Simulation summary

With LC-ωPBE, we obtain for a neutral Se interstitial in CdZn7SeTe7 [P1] (32-atom cell) a calculated largest gap near EF of 5.912 eV and a calculated ε(lowest unoccupied) − ε(highest occupied) of 5.912 eV.
With CAM-B3LYP, we obtain for Bi4Sb2SeTe8 [P3m1] a calculated largest gap near EF of 2.659 eV and a calculated ε(lowest unoccupied) − ε(highest occupied) of 2.659 eV.
Calculations on a Co-on-Mg substitution in magnesium cyanamide [R-3m] (1-in-16 replacement) with HSE06 yield a calculated largest gap near EF of 4.050 eV.
Calculations on a neutral Bi antisite on the Te site (site 5 of 10) in Ge2Bi2Te5 [P1] (simulation box of 36 atoms) with HSE06 yield a calculated largest gap near EF of 0.321 eV and a calculated ε(lowest unoccupied) − ε(highest occupied) of 0.000 eV.
With DD-RSH-CAM, we obtain for Pb2NaO6I [P2_1/c] a calculated largest gap near EF of 5.391 eV and a calculated ε(lowest unoccupied) − ε(highest occupied) of 5.391 eV.
Calculations on S substituting for O (site 1 of 14) in La2Si2O7 [P1] (1 in 28) with DD-r2SCANH yield a calculated largest gap near EF of 6.738 eV and a calculated ε(lowest unoccupied) − ε(highest occupied) of 6.738 eV.
Calculations on a neutral H interstitial in MgZn6O7 [R3m] (42-atom cell) with PBEsol (remark: doubtful) yield a calculated largest gap near EF of 0.465 eV.
With HISS, we obtain for Al5Ga2As7 [Imm2] a calculated largest gap near EF of 2.276 eV and a calculated ε(lowest unoccupied) − ε(highest occupied) of 2.276 eV.
Calculations on an In-on-Al substitution in AlB2N3 [P6_3mc] (25% In doping) with LDA yield a calculated largest gap near EF of 0.237 eV and a calculated ε(lowest unoccupied) − ε(highest occupied) of 0.000 eV.
Calculations on Sb substituting for Zn in Sr2ZnO2I2 [C2/m] (1 in 6) with r2SCAN+D3(BJ)-ATM (remark: doubtful) yield a calculated largest gap near EF of 0.947 eV.
Calculations on Sn3Ge5Se5Te3 [Pm] with HSE06 yield a calculated largest gap near EF of 0.985 eV and a calculated ε(lowest unoccupied) − ε(highest occupied) of 0.985 eV.
With PBEsol, we obtain for ZrNa2Ge2SO6 [P1] (distant dopant pair) a calculated largest gap near EF of 3.176 eV and a calculated ε(lowest unoccupied) − ε(highest occupied) of 3.176 eV.
With r2SCAN, we obtain for Sb substituting for Ti in Hf2TiSiO8 [I-4m2] (1 in 4) a calculated largest gap near EF of 2.789 eV and a calculated ε(lowest unoccupied) − ε(highest occupied) of 0.765 eV.
With HSE06, we obtain for As substituting for Al in rhombohedral BiAlO3 [R3c] (1 in 8) a calculated largest gap near EF of 2.790 eV and a calculated ε(lowest unoccupied) − ε(highest occupied) of 2.790 eV.
With HSE06, we obtain for the neutral Rb self-interstitial in PbCdRb2 [Cmcm] (simulation box of 32 atoms) a calculated largest gap near EF of 0.350 eV and a calculated ε(lowest unoccupied) − ε(highest occupied) of 0.000 eV.
With evGW0@r2SCAN, we obtain for a neutral H vacancy (site 2 of 3) in Mg2KRbH6 [P4/mmm] (simulation box of 40 atoms) a calculated largest gap near EF of 2.390 eV and a calculated ε(lowest unoccupied) − ε(highest occupied) of 2.212 eV.
With HSE06, we obtain for NaBTiO4 [I-4] a calculated largest gap near EF of 5.958 eV and a calculated ε(lowest unoccupied) − ε(highest occupied) of 5.958 eV.
With PBEsol, we obtain for a Nb-on-Ti substitution (site 2 of 3) in Ti3HfO8 [Cm] (1-in-9 replacement) a calculated largest gap near EF of 2.420 eV and a calculated ε(lowest unoccupied) − ε(highest occupied) of 0.000 eV.
With HSE06, we obtain for a S-on-As substitution (site 4 of 4) in GaIn3As4 [Pm] (1-in-16 replacement) a calculated largest gap near EF of 0.292 eV and a calculated ε(lowest unoccupied) − ε(highest occupied) of 0.000 eV. Experimentally, undoped GaIn3As4 (alloy, F-43m) has a band gap of 0.57 eV (13 K, photoluminescence).
With LDA, we obtain for a neutral Te vacancy (next to 1 Mg and 3 Zn) in Zn3MgS2Te2 [Pm] (simulation box of 32 atoms) a calculated largest gap near EF of 1.156 eV and a calculated ε(lowest unoccupied) − ε(highest occupied) of 1.156 eV.
Calculations on Ge substituting for Al in SrAl2S4 [Cccm] (1 in 12) with HSE06 yield a calculated largest gap near EF of 2.158 eV, a calculated ε(lowest unoccupied) − ε(highest occupied) of 0.873 eV, a total magnetic moment per cell of 1 μ_B and a maximum spin magnetic moment on a single atom of 0.193 μ_B.
Calculations on an As-on-O substitution in anticotunnite lithium oxide (1-in-16 replacement) with SCAN0 yield a calculated largest gap near EF of 3.893 eV, a calculated ε(lowest unoccupied) − ε(highest occupied) of 2.653 eV, a total magnetic moment per cell of 1 μ_B and a maximum spin magnetic moment on a single atom of 0.370 μ_B. In the lab, undoped Li2O (Fm-3m) shows a band gap of 8.0 eV.
Calculations on Ga2Te5 [I4/m] with TM yield a calculated largest gap near EF of 1.181 eV and a calculated ε(lowest unoccupied) − ε(highest occupied) of 1.181 eV. In experiments on Ga2Te5 (I4/m), the smallest direct gap is 1.36 eV (film, optical absorption corrected for scattering).
With HSE06, we obtain for an Ag-on-Pd substitution in PdBaCl4 [Pbcn] (1-in-4 replacement) a calculated largest gap near EF of 2.244 eV, a calculated ε(lowest unoccupied) − ε(highest occupied) of 1.656 eV, a total magnetic moment per cell of 1 μ_B and a maximum spin magnetic moment on a single atom of 0.401 μ_B.